1. InAl2P3 (space group Imm2), (010) surface, 12.0 Å film: DFT (PBE) E_surf 0.88 J/m^2
2. NiAl2 (space group P-3m1), point defect Cd_Al, 25% Cd: rSCAN density of electronic states g(E) within roughly 0.4 eV on either side of the Fermi level 0.431 states/eV per atom
3. ordered ZnSn0.5Si0.25Ge0.25N2 (space group P1): r2SCAN meta-GGA me* 0.18 mₑ
4. Ag3Cu3Sn2 (space group Pmm2), point defect V_Ag^0 (site 2 of 2), under -0.75% of biaxial strain in the (100) plane (on the ordered crystal's own axes), 32-atom cell: DFT (PBE) density of electronic states g(E) within roughly 0.4 eV on either side of the Fermi level 0.258 states/eV per atom
5. Au2AgPd (11-20) (space group P-6m2), 5.8 Å film: DFT (PBE) E_surf 1.04 J/m^2
6. Pd: DFT (PBE) unit-cell edge length a 3.939 angstrom; vs measured: a = 3.89 Å (fcc, 298 K)
7. PbSnS2 (space group R-3m), (10-10) surface, 8.3 Å film: HSE06@PBE calculated bandgap 0.88 eV; vs measured: bulk PbSnS2 (Pnma): optical gap 1.05 eV
8. Ga3P2As (space group P1), point defect V_P^0 (site 3 of 4), 24-atom cell, from the pure elements: PET-OMat-S+D3(BJ) (machine-learned potential) formation energy E_f 3.29 eV
9. NiCu6 (space group C2/m): MACE-MPA-0 (machine-learned potential) volume 11.9 Å³/atom
10. beta-TaNO (001), 5.1 Å film: HSE06@PBE calculated minimum direct band gap 3.259 eV; vs measured: bulk TaNO (P21/c): smallest direct gap 2.67 eV (powder, optical)
11. vacancy-ordered double perovskite Cs2SnCl6, point defect Ba_Cs, 12.5% Ba: r2SCAN meta-GGA unit-cell edge length a 10.36 angstrom, ⟨dNN⟩ (dopant site, 12-fold coordination) 3.484 angstrom, volumetric strain based on volume per atom -3.030 %
12. TiNbCN (space group P3m1), B substituting for C, 11.1% B: optB86b-vdW density of electronic states g(E) within roughly 0.4 eV on either side of the Fermi level 0.673 states/eV per atom